First-principles data

When the (010) surface of Hg2SSe [Cm] (4.3 Å film) is calculated with DFT-PBEsol, the CBM depth below vacuum is 4.08 eV.
We ran PBE+D3 on the (111) surface of antifluorite Rb2S [Fm-3m] (18.1 Å film) and found that its CBM depth below vacuum is 1.10 eV.
When a (100) slab of tantalum monoarsenide (TaAs) [I41md] (film thickness 3.5 Å) is calculated with DFT-PBEsol, the CBM depth below vacuum is 4.85 eV.
When a (11-20) slab of ordered Cd0.5Zn0.5O [R3m] (film thickness 6.6 Å) is calculated with DFT (LDA), the CBM depth below vacuum is 5.17 eV.
We ran DFT-PBEsol on the (11-20) surface of GaAl2As3 [P3m1] (10.1 Å film) and found that its CBM depth below vacuum is 4.54 eV.
When a freestanding sheet of BiSbSTe2 [R3m] (number of layers: 1) is calculated with PBE+D3(BJ) (remark: doubtful), the CBM depth below vacuum is 4.27 eV.
When a freestanding sheet of tungsten(IV) telluride (WTe2) (biaxial strain ε∥ = -0.75%) is calculated with DFT-HSE06, the CBM depth below vacuum is 3.33 eV.
We ran DFT-PBEsol on a (11-20) slab of ordered AlAs0.25Sb0.75 [R3m] (film thickness 8.5 Å) and found that its CBM depth below vacuum is 4.26 eV.
We ran DFT-PBEsol on the (010) surface of AlInGa4P4As2 [Cm] (11.9 Å film) and found that its CBM depth below vacuum is 4.45 eV.
We ran DFT-r2SCAN on the (10-10) surface of w-BN [P63mc] (8.8 Å film) and found that its CBM depth below vacuum is 2.23 eV. Measurements on BN (cubic, F-43m) find an electron affinity of -0.3 eV.
We ran BLYP on the (110) surface of zinc-blende AlAs [F-43m] (10.1 Å film) and found that its CBM depth below vacuum is 4.10 eV. Experiment gives AlAs (F-43m) an electron affinity of 3.5 eV (approximate value).
We ran DFT-PBE on the (100) surface of monoclinic GaAlO3 [C2/m] (17.3 Å film) and found that its CBM depth below vacuum is 3.30 eV.
When a (100)-oriented slab of zirconium(IV) oxide (ZrO2) (roughly 10 Å in thickness, outermost O sites occupied by Se) is calculated with DFT-PBE, the CBM depth below vacuum is 4.97 eV.
When a (100) slab of Mg5Zn2O7 [C2/m] (film thickness 9.4 Å) is calculated with DFT-PBE, the CBM depth below vacuum is 2.57 eV.
When a freestanding sheet of BiSbSe3 is calculated with DFT-r2SCAN (remark: doubtful), the CBM depth below vacuum is 4.95 eV.
We ran HSE06@PBE on a (110) slab of chalcopyrite silver aluminum ditelluride (film thickness 11.0 Å) and found that its CBM depth below vacuum is 3.77 eV.
When a (10-10) slab of wurtzite cadmium monosulfide [P63mc] (film thickness 14.5 Å) is calculated with vdW-DF2, the CBM depth below vacuum is 4.80 eV. Experimentally, CdS (P63mc) has an electron affinity of 4.5 eV.
We ran DFT (LDA) on a neutral zirconium vacancy (V(Zr)) in a sheet of zirconium disulphide (ZrS2) (36-atom supercell) and found that its CBM depth below vacuum is 5.49 eV.
When a (001)-oriented slab of caesium iodide (CsI) (roughly 8 Å in thickness, outermost Cs sites occupied by K) is calculated with DFT-PBE, the CBM depth below vacuum is 1.96 eV.
When a sheet of In2SeS [P63mc] (3 layers) is calculated with HSE06@PBE (remark: doubtful), the CBM depth below vacuum is 4.79 eV.
We ran DFT-HSE06 on a (100) slab of Sr2HfSnO6 [I4/m] (film thickness 5.8 Å) and found that its CBM depth below vacuum is 2.05 eV.
When the (0001) surface of alpha-Ga2O3 [R-3c] (6.7 Å film) is calculated with DFT-PBEsol, the CBM depth below vacuum is 4.09 eV. In the lab, Ga2O3 (C2/m) shows an electron affinity of 4 eV.
We ran PBE+D3(BJ) on a freestanding sheet of SbScSe2Te [R3m] (number of layers: 1) (remark: doubtful) and found that its CBM depth below vacuum is 4.00 eV.
When a freestanding sheet of chromium thiobromide (CrSBr) is calculated with DFT-r2SCAN, the CBM depth below vacuum is 5.58 eV.
We ran DFT-r2SCAN on a (100) slab of MgTe3 [P-421m] (film thickness 7.8 Å) (remark: doubtful: the cells may differ in a second way, such as a distortion that only some of them made, so their differences needn't come from the stated change) and found that its CBM depth below vacuum is 5.05 eV.
We ran DFT-r2SCAN on a neutral Te-on-Se antisite (site 2 of 3) in a sheet of InSb3Se3Te3 (20-atom cell) and found that its CBM depth below vacuum is 4.64 eV.
We ran r²SCAN+D3(BJ) on the (010) surface of GeSiO4 [Cmmm] (9.2 Å film) and found that its CBM depth below vacuum is 5.01 eV.
When a (10-10) slab of wurtzite zinc monoselenide (film thickness 10.3 Å) is calculated with DFT-PBEsol, the CBM depth below vacuum is 3.95 eV. Measurements on ZnSe (F-43m) find an electron affinity of 4.09 eV (300 K).
We ran optB86b-vdW on a sheet of α-SnSe [Pnma] (3 layers) and found that its CBM depth below vacuum is 3.77 eV. Experimentally, SnSe (orthorhombic (GeS-type, Pnma)) has an electron affinity of 4.03 eV ((100) face, photoemission plus optical absorption).
When a (100) slab of orthorhombic zinc germanium dinitride [Pna21] (film thickness 13.6 Å) is calculated with PBE0@PBE, the CBM depth below vacuum is 3.69 eV.
When a (010) slab of ordered Hg0.25Zn0.75S [Cm] (film thickness 5.8 Å) is calculated with PBEsol+D3(BJ), the CBM depth below vacuum is 3.94 eV.
When a sheet of MoSeTe [P63mc] (2 layers) is calculated with PBE+D3(BJ) (remark: doubtful), the CBM depth below vacuum is 3.44 eV.